Calculated properties

r2SCAN run on kingstonite (Rh₃S₄) finished: atomic volume = 16.0 Å³ per atom
r2SCAN+rVV10 run on SbSI (#62) finished: atomic volume = 32.7 Å³ per atom; vs experiment: volume = 29.49 Å³/atom (diffraction)
r2SCAN+U run on BiNiNpO6 (P-31c) finished: atomic volume = 13.7 Å³ per atom
r2SCAN run on Li3Sc2(PO4)3 (P21/c) finished: atomic volume = 12.0 Å³ per atom
r2SCAN run on Nb2FeIn (P4/mmm) finished: atomic volume = 17.1 Å³ per atom
r2SCAN+rVV10 run on Fr2AgBiBr6 (Fm-3m) finished: atomic volume = 35.8 Å³ per atom
r2SCAN run on Ba₆Rh₅O₁₆ (#64) finished: atomic volume = 14.7 Å³ per atom
r2SCAN run on Y₅Co₂Cu (#140) finished: atomic volume = 23.5 Å³ per atom